Calculated properties

## BaSiAs2 (space group C2/c)
r²SCAN+rVV10 results
shortest Si–As bond length: 2.35 angstrom
shortest Ba–As bond length: 3.21 angstrom

## Fe(C4H4N8)(SCN)2·2H2O (space group P-1)
r²SCAN+rVV10 results
B/G ratio: 1.75
longitudinal speed of sound: 5.01 km/s
transverse wave speed c_T: 2.86 km/s
average speed of sound: 3.17 km/s
characteristic Debye temperature Θ: 426 K
κ_min: 1.2 W/mK

## SrAgAuZn intermetallic (space group R3m, no. 160)
r2SCAN results
elastic stiffness constant C11: 105 GPa
elastic stiffness constant C12: 51.7 GPa
elastic stiffness constant C13: 30.7 GPa
elastic stiffness constant C33: 64.4 GPa
elastic stiffness constant C44: 17.7 GPa
elastic stiffness constant C14: 5.0 GPa

## CaPt2Al3 (space group P6/mmm)
r2SCAN results
interband part of Im ε(ω) at a photon energy of 3 eV: 6.8
interband part of Im ε(ω) at a photon energy of 5 eV: 6.2

## Mn5Ga6 intermetallic (space group C2/m, no. 12)
r2SCAN results
⟨V_Bader⟩(Mn): 12.9 Å^3
⟨V_Bader⟩(Ga): 16.8 Å^3

## MgCo2Ga2 intermetallic (space group P4/m, no. 83)
r2SCAN results
band gap pressure coefficient: -21.5 meV/GPa
calculated V(dE_g/dV): 2.49 eV
calculated slope of the minimum direct gap vs. ln(V/V_0): 1.76 eV
logarithmic volume derivative of the magnetic moment: 2.01
bulk modulus B: 116 GPa

## Ge1 Mo1 Pt2 Si2 (space group Pmc21, no. 26)
r2SCAN results
modulus of rigidity: 93.5 GPa
Young's modulus of elasticity: 242 GPa
Poisson's ratio: 0.30
D_calc: 11.3 g/cm^3
bulk modulus B: 198 GPa
A^U: 0.42

## C10H4N4S4 (space group P21/c, no. 14)
r²SCAN+rVV10 results
m_e*: 5.00 m_0

## rubidium neptunium tantalum oxide (Rb2NpTa3O12) (space group R-3m, no. 166)
r2SCAN results
shortest Ta–O bond length: 1.96 angstrom
shortest Np–O bond length: 2.01 angstrom
shortest Rb–O bond length: 3.13 angstrom

## cubic antiperovskite Ca3GeO (space group Pm-3m)
r2SCAN results
r2SCAN band gap without spin-orbit coupling: 0.24 eV
experimental value: Ca3GeO (Imma): optical gap 0.8 eV (from a Tauc plot for a direct gap, at room temperature, by diffuse reflectance, on a pressed powder)

## Ca3MgSn intermetallic (space group Cmcm, no. 63)
r2SCAN results
enthalpy of formation: -0.40 eV/atom

## K3Li2VF8 (space group P-3m1)
r²SCAN+U results
spontaneous magnetization: 0.12 T

## HfPdPtGa (space group F-43m)
r2SCAN results
CIE 1976 lightness: 69
CIE a*: 3
CIELAB yellow-blue coordinate b*: 0.00
chroma C*: 3

## thallium niobium chloride (Tl2NbCl6) (space group I4/mmm, no. 139)
r²SCAN+rVV10 results
in-plane (ab) hole effective mass: 1.7 m_0

## CaSc2Pt2 intermetallic (space group I4/mmm, no. 139)
r2SCAN results
CIE 1976 lightness: 74
CIE a*: 0.00
CIELAB yellow-blue coordinate b*: 16
chroma C*: 16

## MoPt2Au intermetallic (space group P4/mmm, no. 123)
r2SCAN results
intensity reflection coefficient at 450 nm: 63 %
intensity reflection coefficient at 550 nm: 62 %
intensity reflection coefficient at 633 nm: 59 %
intensity reflection coefficient at 650 nm: 61 %

## CaScPt2Ga2 intermetallic (space group P-3m1, no. 164)
r2SCAN results
interband part of Im ε(ω) at a photon energy of 3 eV: 14
interband part of Im ε(ω) at a photon energy of 5 eV: 7.4

## Co2 F1 O3 (space group Cmce, no. 64)
r²SCAN+U results
EFG tensor eigenvalue V_zz for F: -9.64 ×10²¹ V/m²
fluorine electric field gradient (EFG) asymmetry parameter: 0.64

## MnMoTeO6 (space group P21212)
r²SCAN+U+rVV10 results
modulus of rigidity: 32.1 GPa
Young's modulus of elasticity: 83.1 GPa
Poisson's ratio: 0.29
D_calc: 5.19 g/cm^3
bulk modulus B: 62.3 GPa
A^U: 1.2

## lutetium iridium germanide (Lu4Ir7Ge6) (space group Im-3m, no. 229)
r2SCAN results
plasma frequency: 2.67 eV
rms Fermi velocity ⟨v_F²⟩^(1/2): 3.90 ×10⁵ m/s
bulk resistivity × electron mean free path: 28.9 ×10⁻¹⁶ Ω m²

## Mo3Fe8Ru (space group P3m1)
r2SCAN results
plasma frequency: 2.61 eV
rms Fermi velocity ⟨v_F²⟩^(1/2): 1.85 ×10⁵ m/s
bulk resistivity × electron mean free path: 14.9 ×10⁻¹⁶ Ω m²
lowest Drude plasma frequency: 2.13 eV
maximum Drude plasma frequency: 2.82 eV
resistivity scaling figure of merit ρλ for the best axis: 13.1 ×10⁻¹⁶ Ω m²

## NbFe intermetallic (space group Pm-3m, no. 221)
r2SCAN results
niobium 4d occupation number per atom: 4.3
occupied Nb 4d band center relative to the Fermi level: -2.57 eV
iron 3d occupation number per atom: 6.8
occupied Fe 3d band center relative to the Fermi level: -2.18 eV

## Fe2RhPt6 intermetallic (space group C2/m, no. 12)
r2SCAN results
N(E_F) including spin-orbit coupling: 0.83 per eV per atom
atomisation energy per atom including spin-orbit effects: 5.25 eV/atom

## F1 Fr1 H1 O3 P1 (space group P-1, no. 2)
r2SCAN results
volume per atom: 17.2 Å3/atom

## platinum (space group I4/mmm, no. 139)
r2SCAN results
modulus of rigidity: 70.5 GPa
Young's modulus of elasticity: 194 GPa
Poisson's ratio: 0.38
D_calc: 20.9 g/cm^3
bulk modulus B: 263 GPa
A^U: 8.4
experimental value: Pt (Fm-3m): Young's modulus 167 GPa (thin rod), density 21.4 g/cm³ (at STP); Pt (fcc, Fm-3m): shear modulus 61 GPa (commercial purity), Poisson's ratio 0.38 (commercial purity); Pt (phase not stated): bulk modulus 277 GPa (300 K, isothermal, from equation-of-state fit)

## C10H17Br2N3 (space group P21, no. 4)
HSE06 results
calculated band-gap energy: 4.00 eV

## calcium tantalum tungsten oxide (Ca2TaWO6) (space group P21/m, no. 11)
r2SCAN results
antiferromagnetic ordering temperature: 222 K
mean-field estimate of the ordering temperature: 425 K
Curie-Weiss temperature θ_CW: -404 K
magnon band width: 95 meV
maximum spin-wave velocity: 51 km/s
slowest spin-wave velocity v_sw: 15 km/s

## Y5Ir2Ag2 (space group Cmce)
r2SCAN results
⟨V_Bader⟩(Y): 16.8 Å^3
⟨V_Bader⟩(Ir): 31.9 Å^3
⟨V_Bader⟩(Ag): 35.4 Å^3

## B2 Bi1 O6 Sr1 (space group C2/c, no. 15)
HSE06 results
calculated band-gap energy: 0.00 eV

## MgCuAgAu intermetallic (space group P4/nmm, no. 129)
r2SCAN results
copper 3d occupation number per atom: 9.8
occupied Cu 3d band center relative to the Fermi level: -2.81 eV
silver 4d occupation number per atom: 9.9
occupied Ag 4d band center relative to the Fermi level: -5.02 eV
gold 5d occupation number per atom: 9.8
occupied Au 5d band center relative to the Fermi level: -5.04 eV

## Ti3Mn intermetallic (space group Cmcm, no. 63)
r2SCAN results
absorption cross section per unit volume of a small sphere in water from 400 to 700 nm: 13 μm²/μm³
absorption cross section per unit volume of a small sphere in water from 700 to 1350 nm: 5.9 μm²/μm³

## C8H6N2O5W (space group P-1)
r²SCAN+rVV10 results
electron effective mass for density of states calculations: 4.0 m_0
conduction band effective density of states N_c at 300 K: 2e+20 cm^-3
energy separation between the two lowest conduction bands: 0.01 eV
m_h*: 33 m_0
DOS effective mass m*_DOS (holes): 21 m_0
effective density of states for holes at T = 300 K: 2.3e+21 cm^-3